Calculated properties

formula, symmetry, case, method, V/N [Å3/atom], lab value
Ti₇NiSi₈, "Pm, no. 6", +2.4% equibiaxial strain in (001), SevenNet-l3i5 (machine-learned potential), 15, -
LaCo₂B₂, "I4/mmm, no. 139", -, SevenNet-0 (machine-learned potential), 13, -
Ga₃PAsSb, "Imm2, no. 44", +0.5% equibiaxial strain in (001), PET-OMat-S+D3(BJ) (machine-learned potential), 24, -
Li₂AuIn, "F4̄3m, no. 216", -, DFT-PBEsol, 17, volume 16.90 Å³/atom (diffraction)
MgCo6Si4Ge2, P3m1, +2% biaxial strain in the (0001) plane, DFT-r2SCAN, 12, -
GaSbP₂, "P4̄m2, no. 115", -, PBEsol+D3(BJ), 24, -
tin, "Pm3̄m, no. 221", -, RPBE+D3, 29, Sn (I41/amd): volume 27.05 Å³/atom (diffraction)
In₃GaAs₄, "Pmm2, no. 25", -, DFT-PBEsol, 27, -
SnPb4C3Ge2, P3m1, -, DFT-PBEsol, 22, -
Ni3TeP3Cl3, R3, +0.8% uniaxial strain along [0001], PBE+D3(BJ), 20, -
Ba₂LaSbO₆, "C2/m, no. 12", at 12 gigapascals, PW91, 15, -
FeCoMn₂, "F4̄3m, no. 216", -2% equibiaxial strain in (111), MACE-MPA-0 (machine-learned potential), 11, -
LaBi₂, "Cmce, no. 64", +2% equibiaxial strain in (010), PET-OMat-S (machine-learned potential), 35, -
NiCuAl₂, "P4/mmm, no. 123", +3% equibiaxial strain in (001), DFT-PBE, 13, -
Pb₂HfTiO₆, "Pmm2, no. 25", -2% equibiaxial strain in (001), DFT-PBE, 14, -
NbWO5, Amm2, -, DFT-PBEsol, 13, -
Co₃Cu, "P3̄m1, no. 164", -0.75% equibiaxial strain in (112̄0), PET-OMat-S (machine-learned potential), 11, -
orthorhombic ruthenium diboride, -, +2.4% equibiaxial strain in (001), DFT-PBEsol, 9, unstrained RuB2 (Pmmn): volume 8.97 Å³/atom (diffraction)
Fe₉Co₇, "Pm3̄m, no. 221", -0.8% strain applied along the [110] axis, DFT-PBE, 11, -
Ca2SrTi3O9, Amm2, -3% uniaxial strain along [100], DFT-PBEsol, 11, -
GaAl₂As₃, "P3m1, no. 156", -2% equibiaxial strain in (112̄0), DFT-PBEsol, 22, -
samarium oxychloride, "P4/nmm, no. 129", +0.8% equibiaxial strain in (110), PET-OMat-S (machine-learned potential), 18, unstrained SmOCl (P4/nmm): volume 17.76 Å³/atom (diffraction)
B2 RhAl, Pm-3m, -, DFT-r2SCAN, 13, -
Ta₂NbPO₁₀, "Pmm2, no. 25", -, DFT-PBEsol, 11, -